* ordered Sc0.5Al0.5N (space group P3m1), at 9 GPa: PBE low-frequency dielectric constant 11.3
* Pb2ZrTiO6 (space group Imm2): r2SCAN (remark: doubtful: the cell's symmetry or starting geometry may have kept it from a lower structure) hole effective mass (harmonic mean over directions) 0.540 m_e
* MnFePtPd5 (space group Pmmm), on the lattice of MnFePtNi5: PBE (remark: doubtful) net magnetization 0.53 μ_B/atom
* Ga3Al2InSb6 (space group Cm), +1.6% uniaxial strain along [100]: SCAN DOS near EF (about ±0.4 eV) 0.389 states/eV per atom
* hexagonal Pt2Si, -3% uniaxial strain along [1-100]: MACE-MPA-0 (machine-learned potential) cell volume per atom 14.9 Å^3/atom [measured: unstrained Pt2Si (I4/mmm): volume 15.49 Å³/atom (diffraction)]
* 2H-SiC, -1% biaxial strain in the (0001) plane: PBE strain-induced change in total energy 3.972 meV per atom, ⟨σ∥⟩ (tension positive) -6.108 GPa
* Pb2HfZrO6 (space group I4/m): PBEsol volumetric mass density 9.386 g/cm³, ⟨dNN⟩ 2.184 Å, a 5.759 Å, lattice constant c 8.323 Å, mean Zr-site bond distance (CN = 6) 2.092 Å
* Heusler Co2MnGa (space group Fm-3m): LDA DOS near EF (about ±0.2 eV) 0.513 states/eV per atom, average Fermi velocity 1.881 10⁵ m/s, degree of spin polarisation around EF 83.70 %, largest local spin magnetic moment μ_spin 2.485 Bohr magnetons [measured: ordered moment 3 μB (L21, for Mn)]